Calculated properties

Formula  Space group  System  experiment  Functional  Remark  Result
trigonal BaCaAg2P2  P-3m1, trigonal  -  -  DFT-r2SCAN  -  cell parameter a 4.417 Å; unit-cell edge length c 8.279 Å; density 5.403 g/cm^3; average nearest-neighbour interatomic distance 2.787 Å
monoclinic Ga3AlN2As2  Cm, monoclinic  -  -  DFT-r2SCAN  -  cell parameter a 13.47 Å; cell parameter along the b axis 3.543 Å; unit-cell edge length c 6.195 Å; density 5.236 g/cm^3; average nearest-neighbour interatomic distance 2.082 Å; ∠(a, c) of the conventional cell 117.4 degrees
MgAgZn  P-6m2  -  -  DFT-r2SCAN  -  cell parameter a 4.498 Å; unit-cell edge length c 2.969 Å; density 6.308 g/cm^3; average nearest-neighbour interatomic distance 2.721 Å
cubic PbSe  F-43m, cubic  -  PbSe (cubic, Fm-3m): density 8.15 g/cm³  DFT-r2SCAN  -  cell parameter a 6.846 Å; density 5.923 g/cm^3; average nearest-neighbour interatomic distance 2.965 Å; avg. distance from Pb to its 4 NNs 2.965 Å
orthorhombic GaAl4PAs4  Imm2, orthorhombic  6 GPa  -  DFT-r2SCAN  -  cell parameter a 3.897 Å; cell parameter along the b axis 19.49 Å; unit-cell edge length c 5.508 Å; density 4.037 g/cm^3; average nearest-neighbour interatomic distance 2.370 Å
tetragonal Ti2Ru  I4/mmm, tetragonal  -  -  DFT-r2SCAN  -  cell parameter a 3.076 Å; unit-cell edge length c 9.622 Å; density 7.181 g/cm^3; average nearest-neighbour interatomic distance 2.643 Å
cubic BaOsO3  Pm-3m, cubic  4 GPa  BaOsO3 (Pm-3m) at ambient pressure: a = 4.026 Å (polycrystal)  DFT-r2SCAN  -  cell parameter a 3.988 Å; density 9.829 g/cm^3; average nearest-neighbour interatomic distance 2.159 Å; smallest first-neighbour distance of oxygen 1.994 Å; longest O bond length in the first coordination shell 1.994 Å; relative volume change -1.885 %
beta-TaNO  -  -  a = 4.968, b = 5.037, c = 5.185 Å (powder, on the paper's own axes)  DFT-r2SCAN  -  cell parameter a 4.979 Å; cell parameter along the b axis 5.043 Å; unit-cell edge length c 5.195 Å; density 10.89 g/cm^3; average nearest-neighbour interatomic distance 2.026 Å; ∠(a, c) of the conventional cell 99.57 degrees
trigonal MnNiPdSe6  P312, trigonal  -  -  r2SCAN+rVV10  not the ground state  cell parameter a 6.267 Å; unit-cell edge length c 5.217 Å; density 6.492 g/cm^3; average nearest-neighbour interatomic distance 2.425 Å
Li2AgBiCl6  R3  -  -  DFT-r2SCAN  -  cell parameter a 6.673 Å; unit-cell edge length c 18.06 Å; density 3.888 g/cm^3; average nearest-neighbour interatomic distance 2.552 Å
hexagonal VIr3  P6_3/mmc, hexagonal  -  -  DFT-r2SCAN  -  cell parameter a 5.425 Å; unit-cell edge length c 4.325 Å; density 18.91 g/cm^3; average nearest-neighbour interatomic distance 2.666 Å
trirutile-type MgBi2O6  -  (001) biaxial strain, ε = +1%  unstrained MgBi2O6 (P42/mnm): a = 4.826, c = 9.719 Å (powder)  DFT-r2SCAN  -  cell parameter a 4.891 Å; unit-cell edge length c 9.696 Å; density 7.706 g/cm^3; average nearest-neighbour interatomic distance 2.094 Å; smallest first-neighbour distance of oxygen 2.087 Å; longest O bond length in the first coordination shell 2.124 Å